orthorhombic Al3P2As [#44]
functional: AM05
remark: doubtful
me*: 0.32 m0

orthorhombic ordered Hf0.5Ti0.5NbO4 [#35], +4.5% biaxial strain in the (010) plane
functional: DFT-PBEsol
total magnetic moment per atom: 0.17 μB/atom

cubic Tl3BiF6 [#225], at 1 GPa
functional: DFT (LDA)
calculated bandgap energy: 1.51 eV

tetragonal KHF2 (potassium bifluoride) [#140]
functional: DFT (LDA)
remark: without LO-TO splitting
ω_max(Γ): 1751 1/cm
experimental value: highest zone-centre phonon 1450 cm⁻¹ (infrared absorption between 90 and 293 K)

monoclinic ordered WSe1.5Te0.5 [#11]
functional: PBE+D3(BJ)
volume: 21.1 Å³/atom

tetragonal La2Hf2O5Se2 [#139], at 4 GPa
functional: r2SCAN+rVV10
me*: 0.56 m0

zinc-blende indium nitride, +3% uniaxial strain along [110]
functional: PET-OMat-S (machine-learned potential)
ΔE vs. the undeformed cell: 6.747 meV per atom
uniaxial normal stress (compression negative): 4.319 GPa

KCuH3 [I4/mcm], -1.5% biaxial strain in the (001) plane
functional: DFT-PBE
volume: 11.9 Å³/atom